## ordered In0.2Al0.8As0.2Sb0.8 in I-4, external pressure of 1 GPa
DFT (PBEsol) results
volume: 28.3 Å³ per atom

## PdSn in Pnma, +1.6% uniaxial strain along [010]
DFT (PBEsol) results
volume: 19.0 Å³ per atom
measured: unstrained PdSn (Pnma): volume 18.74 Å³/atom (diffraction)